Crystal, Symmetry, Functional, Remark, Result, measured
Ag1 Al2 Mg1 Sr1, Imm2, PET-OMat-S (machine-learned potential), -, Voigt–Reuss–Hill shear modulus 19.35 GPa; Hill-averaged Young's modulus 50.89 GPa; isotropic Poisson ratio (VRH) 0.315; aggregate compressional wave velocity VP 4.324 km s⁻¹; polycrystalline shear wave velocity 2.247 km s⁻¹; θD from elastic constants 260.6 K, -
Pt4 Rh3 Ru2, C2/m, PET-MAD-S 1.6 (machine-learned potential), -, Voigt–Reuss–Hill shear modulus 121.7 GPa; Hill-averaged Young's modulus 314.0 GPa; isotropic Poisson ratio (VRH) 0.289; aggregate compressional wave velocity VP 4.976 km s⁻¹; polycrystalline shear wave velocity 2.708 km s⁻¹; θD from elastic constants 370.1 K, -
Ag8 Pd3, C2/m, PET-OMat-S (machine-learned potential), -, Voigt–Reuss–Hill shear modulus 33.32 GPa; Hill-averaged Young's modulus 90.47 GPa; isotropic Poisson ratio (VRH) 0.358; aggregate compressional wave velocity VP 3.784 km s⁻¹; polycrystalline shear wave velocity 1.782 km s⁻¹; θD from elastic constants 232.2 K, -
MgIrO4, P21/c, MACE-MPA-0 (machine-learned potential), -, Voigt–Reuss–Hill shear modulus 62.33 GPa; Hill-averaged Young's modulus 162.8 GPa; isotropic Poisson ratio (VRH) 0.306; aggregate compressional wave velocity VP 5.667 km s⁻¹; polycrystalline shear wave velocity 2.995 km s⁻¹; θD from elastic constants 445.9 K, -
Al1 Fe1 O4, I4₁md, PBEsol, not the ground state, Voigt–Reuss–Hill shear modulus 109.0 GPa; Hill-averaged Young's modulus 281.6 GPa; C11 462.6 GPa; C12 40.71 GPa; C13 140.1 GPa; C33 470.0 GPa, -
Al3 Cr1 La2, P6₃/mmc, MACE-MPA-0 (machine-learned potential), -, Voigt–Reuss–Hill shear modulus 37.70 GPa; Hill-averaged Young's modulus 94.69 GPa; C11 99.38 GPa; C12 38.51 GPa; C13 45.76 GPa; C33 129.3 GPa, -
Ag3 Co1 Cu2, C2/m, EAM (force field), -, Voigt–Reuss–Hill shear modulus 36.69 GPa; Hill-averaged Young's modulus 100.1 GPa; isotropic Poisson ratio (VRH) 0.364; aggregate compressional wave velocity VP 4.225 km s⁻¹; polycrystalline shear wave velocity 1.955 km s⁻¹; θD from elastic constants 267.7 K, -
Al1 Cd1 Cu1 Hg1 Se4, I4̄, PBEsol, -, Voigt–Reuss–Hill shear modulus 20.57 GPa; Hill-averaged Young's modulus 55.50 GPa; C11 78.76 GPa; C12 52.95 GPa; C13 53.12 GPa; C33 75.66 GPa, -
Mn1 Pd3 Pt1 Zn3, Pmmm, PET-OMat-S (machine-learned potential), -, Voigt–Reuss–Hill shear modulus 52.75 GPa; Hill-averaged Young's modulus 140.9 GPa; maximum zone-centre vibrational frequency of the computational cell 215.8 cm^-1; formation energy referenced to the Pmmm phases of MnPd₄Zn₃ and MnPt₄Zn₃ -11.35 meV atom⁻¹; isotropic Poisson ratio (VRH) 0.335; aggregate compressional wave velocity VP 4.429 km s⁻¹, -
Mo1 W6, I4/mmm, EAM (force field), -, Voigt–Reuss–Hill shear modulus 152.1 GPa; Hill-averaged Young's modulus 390.2 GPa; C11 501.7 GPa; C12 197.7 GPa; C13 198.1 GPa; C33 502.8 GPa, -
Sn2Ge2S3Se5, Pm, PET-MAD-S 1.6+D3(BJ) (machine-learned potential), -, Voigt–Reuss–Hill shear modulus 18.97 GPa; Hill-averaged Young's modulus 49.16 GPa; isotropic Poisson ratio (VRH) 0.296, -
copper indium diselenide (CuInSe₂), C2, rVV10, -, Voigt–Reuss–Hill shear modulus 12.25 GPa; Hill-averaged Young's modulus 32.30 GPa; isotropic Poisson ratio (VRH) 0.318, "CuInSe2 (I-42d): shear modulus 21.81 GPa (polycrystal, 295 K, from pulse-echo speeds of sound), Poisson's ratio 0.35 (polycrystal, 295 K, from pulse-echo speeds of sound); CuInSe2 (chalcopyrite, I-42d): Young's modulus 68.8 GPa (ultrasound)"
Co5 Ta1 V2, I4/mmm, MACE-MPA-0 (machine-learned potential), -, Voigt–Reuss–Hill shear modulus 71.31 GPa; Hill-averaged Young's modulus 190.1 GPa; C11 235.6 GPa; C12 158.9 GPa; C13 165.0 GPa; C33 264.6 GPa, -
Fe3 Si1 V2, P6₃/mmc, MACE-MPA-0 (machine-learned potential), -, Voigt–Reuss–Hill shear modulus 80.12 GPa; Hill-averaged Young's modulus 211.0 GPa; C11 348.9 GPa; C12 137.8 GPa; C13 112.7 GPa; C33 308.1 GPa, -
Co3 Fe2 Mn2, Imm2, MEAM (force field), -, Voigt–Reuss–Hill shear modulus 62.19 GPa; Hill-averaged Young's modulus 167.0 GPa; isotropic Poisson ratio (VRH) 0.343; aggregate compressional wave velocity VP 5.644 km s⁻¹; polycrystalline shear wave velocity 2.760 km s⁻¹; θD from elastic constants 408.0 K, -
ordered In₀.₂₅Ga₀.₃₇₅Al₀.₃₇₅N, R3m, PBEsol, -, Voigt–Reuss–Hill shear modulus 144.8 GPa; Hill-averaged Young's modulus 358.0 GPa; C11 448.5 GPa; C12 135.0 GPa, -
ordered Ba₀.₅Ca₀.₅Cu₄P₂, C2/m, PET-OMat-S (machine-learned potential), -, Voigt–Reuss–Hill shear modulus 27.98 GPa; Hill-averaged Young's modulus 73.73 GPa; maximum zone-centre vibrational frequency of the computational cell 332.0 cm^-1; formation energy referenced to the Cmmm phases of BaCu₄P₂ and CaCu₄P₂ 32.94 meV atom⁻¹; isotropic Poisson ratio (VRH) 0.318; aggregate compressional wave velocity VP 4.247 km s⁻¹, -
ordered Mo₀.₅W₂.₅FeS₄, P1, MACE-MPA-0 (machine-learned potential), -, Voigt–Reuss–Hill shear modulus 43.39 GPa; Hill-averaged Young's modulus 113.0 GPa; maximum zone-centre vibrational frequency of the computational cell 373.4 cm^-1; formation energy referenced to the P1̄ phases of Mo₃FeS₄ and W₃FeS₄ -0.827 meV atom⁻¹; isotropic Poisson ratio (VRH) 0.301; aggregate compressional wave velocity VP 4.220 km s⁻¹, -
Ir2 Pd1 Si2, C2/m, SevenNet-l3i5 (machine-learned potential), -, Voigt–Reuss–Hill shear modulus 30.98 GPa; Hill-averaged Young's modulus 86.86 GPa; isotropic Poisson ratio (VRH) 0.402; aggregate compressional wave velocity VP 3.958 km s⁻¹; polycrystalline shear wave velocity 1.605 km s⁻¹; θD from elastic constants 218.9 K, -
HfZr2S6, P-31m, rev-vdW-DF2, -, Voigt–Reuss–Hill shear modulus 26.47 GPa; Hill-averaged Young's modulus 64.34 GPa; C11 137.5 GPa; C12 26.63 GPa; C13 8.48 GPa; C33 40.20 GPa, -
Ag1 Ca8 Cu1 Pd6, Fmm2, PET-OMAD-S (machine-learned potential), -, Voigt–Reuss–Hill shear modulus 19.89 GPa; Hill-averaged Young's modulus 52.42 GPa; maximum zone-centre vibrational frequency of the computational cell 204.6 cm^-1; formation energy referenced to the Pmm2 phases of Ca₄Pd₃Cu and Ca₄Pd₃Ag 1.104 meV atom⁻¹; isotropic Poisson ratio (VRH) 0.318; aggregate compressional wave velocity VP 3.814 km s⁻¹, -
MgAl3Sc2Cd2, Immm, PET-OMAD-S (machine-learned potential), -, Voigt–Reuss–Hill shear modulus 32.57 GPa; Hill-averaged Young's modulus 84.50 GPa; maximum zone-centre vibrational frequency of the computational cell 287.3 cm^-1; isotropic Poisson ratio (VRH) 0.297; aggregate compressional wave velocity VP 4.954 km s⁻¹; polycrystalline shear wave velocity 2.661 km s⁻¹, -
Ag1 As1 In2 Te2, I4̄m2, PBEsol, doubtful: it relaxed to a cell whose proportions differ from the given one's by over 8%, Voigt–Reuss–Hill shear modulus 16.90 GPa; Hill-averaged Young's modulus 45.38 GPa; C11 74.08 GPa; C12 28.42 GPa; C13 40.75 GPa; C33 63.86 GPa, -
As5 La6 Sb1, C2/m, PET-OMAD-S (machine-learned potential), -, Voigt–Reuss–Hill shear modulus 21.17 GPa; Hill-averaged Young's modulus 57.03 GPa; maximum zone-centre vibrational frequency of the computational cell 159.6 cm^-1; isotropic Poisson ratio (VRH) 0.347; aggregate compressional wave velocity VP 3.825 km s⁻¹; polycrystalline shear wave velocity 1.853 km s⁻¹, -
Al1 Cr1 Hf1 Ru1, F4̄3m, PBEsol, -, Voigt–Reuss–Hill shear modulus 99.80 GPa; Hill-averaged Young's modulus 252.1 GPa; C11 285.0 GPa; C12 123.5 GPa; C44 115.0 GPa; maximum local spin moment 2.822 μ_B, -
CsBr2, C2/m, r2SCAN, -, Voigt–Reuss–Hill shear modulus 2.95 GPa; Hill-averaged Young's modulus 8.05 GPa; isotropic Poisson ratio (VRH) 0.366; aggregate compressional wave velocity VP 2.010 km s⁻¹; polycrystalline shear wave velocity 0.924 km s⁻¹; θD from elastic constants 85.93 K, -
RbCdSbCl6, P312, r2SCAN, -, Voigt–Reuss–Hill shear modulus 5.12 GPa; Hill-averaged Young's modulus 13.80 GPa; C11 30.09 GPa; C12 19.30 GPa; C13 11.51 GPa; C33 12.57 GPa, -
Mo1 V6, R3̄, MACE-MPA-0 (machine-learned potential), -, Voigt–Reuss–Hill shear modulus 37.58 GPa; Hill-averaged Young's modulus 105.9 GPa; C11 239.2 GPa; C12 167.0 GPa; C13 172.1 GPa; C33 235.9 GPa, -
C1 Ge5 Si4, R3m, PET-OMat-S (machine-learned potential), -, Voigt–Reuss–Hill shear modulus 48.42 GPa; Hill-averaged Young's modulus 120.3 GPa; C11 135.5 GPa; C12 48.93 GPa; C13 37.79 GPa; C33 182.8 GPa, -
Co2 Ti3 W1, P4/mmm, EAM (force field), -, Voigt–Reuss–Hill shear modulus 54.88 GPa; Hill-averaged Young's modulus 147.0 GPa; C11 191.8 GPa; C12 130.7 GPa; C13 137.2 GPa; C33 176.0 GPa, -
La5 Pt1 Zn4, P4/mmm, PET-OMat-S (machine-learned potential), -, Voigt–Reuss–Hill shear modulus 15.57 GPa; Hill-averaged Young's modulus 42.27 GPa; C11 68.97 GPa; C12 43.25 GPa; C13 41.02 GPa; C33 58.17 GPa, -
ordered Na₀.₅Li₀.₅BeAs, P3̄m1, PET-OMAD-S+D3(BJ) (machine-learned potential), -, Voigt–Reuss–Hill shear modulus 39.93 GPa; Hill-averaged Young's modulus 95.38 GPa; C11 185.4 GPa; C12 42.57 GPa; C13 15.56 GPa; C33 49.68 GPa, -